* CsNaNiP2 [Cmcm]: r2SCAN formation energy -0.56 eV atom⁻¹
* Mn5FeGe2 [P-4m2]: r2SCAN+rVV10 formation energy -0.15 eV atom⁻¹
* LaSeCl [Pnma]: r2SCAN+rVV10 formation energy -2.61 eV atom⁻¹
* Sc4Zr3O12 [P-1]: r2SCAN formation energy -3.78 eV atom⁻¹
* TiMnGe [P-62m]: r2SCAN formation energy -0.58 eV atom⁻¹
* K2PdBi2 [Cmcm]: PBE formation energy -0.32 eV atom⁻¹
* MgNiSi [Cmcm], ISPIN = 1: r2SCAN formation energy -0.42 eV atom⁻¹
* RbUBe<sub>4</sub>As<sub>4</sub> [P4/mmm]: r2SCAN formation energy -0.50 eV atom⁻¹
* Cu<sub>2</sub>GaAlTe<sub>4</sub> [I-4]: r2SCAN+rVV10 formation energy -0.36 eV atom⁻¹
* Tl2PtF6 [P-3m1]: PBE formation energy -1.68 eV atom⁻¹
* GdOCl [R-3m]: r2SCAN+rVV10 formation energy -3.42 eV atom⁻¹ [measured: GdOCl (P4/nmm): formation enthalpy -980.7 kJ/mol, or -3.388 eV/atom (powder, average of published experimental values)]
* La<sub>2</sub>CH<sub>2</sub> [Pnma]: r2SCAN+rVV10 formation energy -0.30 eV atom⁻¹
* AgScSe<sub>2</sub> [R3m]: r2SCAN formation energy -1.27 eV atom⁻¹
* CuHf<sub>2</sub>PS<sub>6</sub> [R3]: r2SCAN+rVV10 formation energy -1.10 eV atom⁻¹
* MoP2O7 [P-1]: r2SCAN+U formation energy -2.33 eV atom⁻¹
* NHS<sub>2</sub>O<sub>4</sub>F<sub>2</sub> [P2<sub>1</sub>]: r2SCAN+D4 formation energy -1.18 eV atom⁻¹
* Cs<sub>2</sub>CrSnCl<sub>6</sub> [I4/mmm]: r2SCAN+U formation energy -1.69 eV atom⁻¹
* YNi2Tl [Pmma]: r2SCAN formation energy -0.33 eV atom⁻¹
* LuTa<sub>3</sub>N<sub>4</sub> [P6<sub>3</sub>/mmc]: r2SCAN formation energy -1.49 eV atom⁻¹
* YHf2NbO8 [P1]: r2SCAN formation energy -3.57 eV atom⁻¹
* Cs<sub>2</sub>Au<sub>2</sub>SeS [Amm2]: r2SCAN formation energy -0.90 eV atom⁻¹
* Ru<sub>3</sub>As<sub>4</sub>Te<sub>2</sub> [P2<sub>1</sub>/c]: r2SCAN formation energy -0.46 eV atom⁻¹
* LaAu<sub>2</sub>Al<sub>3</sub> [P6/mmm]: PBE formation energy -0.66 eV atom⁻¹
* ErCrTeO<sub>6</sub> [P-31c]: r2SCAN+U formation energy -2.43 eV atom⁻¹
* Bi<sub>2</sub>O(SO<sub>4</sub>)<sub>2</sub> [C2]: PBE formation energy -1.33 eV atom⁻¹
* Rb2LiMnCl6 [I4/mmm]: r2SCAN+U+rVV10 formation energy -1.87 eV atom⁻¹
* Th2MoO4(PO4)2 [C2/c]: r2SCAN+U formation energy -3.03 eV atom⁻¹
* KZnScTe<sub>3</sub> [Cmcm]: r2SCAN formation energy -1.17 eV atom⁻¹
* KCrSe<sub>2</sub> [R3m]: r2SCAN formation energy -1.12 eV atom⁻¹
* Zr<sub>2</sub>N<sub>2</sub>Se [P-3m1]: r2SCAN formation energy -1.88 eV atom⁻¹
* Li3Be2F7 [R-3]: r2SCAN formation energy -3.31 eV atom⁻¹
* Fe<sub>4</sub>As<sub>3</sub>P [Pm]: r2SCAN formation energy -0.17 eV atom⁻¹